Compound, Symmetry, System, experimental value, Theory, Remark, Result
YRuZn2, "I4/mmm, #139", -, -, GGA-PBEsol, -, calculated Eg 0.00 eV
Ba2Ga3Si, "P6/mmm, #191", (11-20) in-plane biaxial strain of -2%, -, r²SCAN, -, lattice strain perpendicular to the (11-20) planes 0.806 %
CsLiCdS2, "P3m1, #156", -, -, PBEsol+D3(BJ), -, hole effective mass mh* harmonically averaged over directions 0.649 mₑ
ordered Ga0.5Al0.5BN2, "Amm2, #38", -, -, r²SCAN, -, a-axis lattice constant 2.813 angstrom; lattice parameter b 5.621 angstrom; c 8.345 angstrom; theoretical density 4.389 g/cc; avg. NN distance rNN 1.696 angstrom; shortest Ga–neighbor distance in the first coordination shell 1.885 angstrom
LuNi2B2C, "I4/mmm, #139", +1.5% [001] uniaxial strain, "unstrained LuNi2B2C (I4/mmm): a = 3.464, c = 10.631 Å (diffraction)", r²SCAN, -, a-axis lattice constant 3.424 angstrom; c 10.73 angstrom; theoretical density 8.609 g/cc; avg. NN distance rNN 1.845 angstrom; shortest Lu–neighbor distance in the first coordination shell 2.421 angstrom; d_max from Lu to its first coordination shell 2.421 angstrom
YAuGa, "P6_3mc, #186", at the lattice parameters of YAuSi, -, GGA-PBEsol, without LO-TO splitting, ω_max(Γ) 229 cm-1
PdPt2Sb2, "R-3m, #166", -1% [1-100] uniaxial strain, -, HSE, -, calculated Eg 0.00 eV
cubic spinel Ge3N4, -, -1% [001] uniaxial strain, -, rMS-RPBEl, -, calculated Eg (direct) 2.286 eV
ScZn3AlO6, R3m, -, -, r²SCAN, -, hole effective mass mh* harmonically averaged over directions 1.194 mₑ
γ-TiCu, P4/nmm, -3% biaxial strain in the (110) plane, -, optB88-vdW, -, calculated Eg 0.00 eV
CaYCdAg, "F-43m, #216", -, -, TPSS, -, density of states within about 0.2 eV of the Fermi energy 0.738 states/eV per atom; Fermi-surface average of vF 4.690 10⁵ m/s
NaAlVO4, "I-4, #82", -, -, r2SCAN+D3(BJ), -, atomic volume 14.2 Å^3/atom
In2Al3AsBi4, R3m, -, -, GGA-PBEsol, -, formation energy from the elements 0.06 eV per atom
AgCuIn2Se2S2, "P1, #1", -, -, HSE, -, calculated Eg 1.09 eV
ordered Mg0.25Cd0.75Se, "R3m, #160", -, -, r²SCAN, -, atomic volume 28.2 Å^3/atom
InGa3SbAs3, Pm, -, -, SevenNet-0 (machine-learned potential), -, GH 20.28 GPa; VRH-averaged elastic modulus E 53.28 GPa; highest Γ-point phonon frequency of the simulation cell 216.0 cm-1; mixing energy relative to InGa3As4 and InGa3Sb4 in the Pmm2 structure 9.552 meV per atom; Poisson's ratio νH in the Hill approximation 0.314; empirical Vickers hardness estimate 3.062 GPa
ordered Ba0.5Ca0.5LiP, "P-3m1, #164", -, -, WC, -, hole effective mass mh* harmonically averaged over directions 0.227 mₑ
SrMgAgAl2, "Imm2, #44", -, -, SevenNet-l3i5 (machine-learned potential), -, formation energy from the elements -0.26 eV per atom
CsRbK2OI2, "I4mm, #107", -, -, HSE, -, atomic volume 39.6 Å^3/atom
Cu2Te2S, "C2/m, #12", at the lattice parameters of Ag2Te2S, -, r²SCAN, "doubtful: a control may not isolate what it is meant to, or may not be quite as described", lowest zone-center optical phonon frequency (negative if imaginary) 18.84 cm-1
TaMoIr10, "C2/m, #12", -, -, DFT-LDA, doubtful: it includes the strain energy of another functional's geometry, formation energy from the elements -0.31 eV per atom
L12 TiCo3, "Pm-3m, #221", (001) in-plane biaxial strain of +0.75%, -, GGA-PBEsol, -, lowest zone-center optical phonon frequency (negative if imaginary) 186.9 cm-1
Zn2SnO4, Cmmm, -, -, r²SCAN, -, calculated Eg 1.28 eV
TaVN, P-3m1, -, -, PET-MAD-S 1.6 (machine-learned potential), without LO-TO splitting, ω_max(Γ) 589 cm-1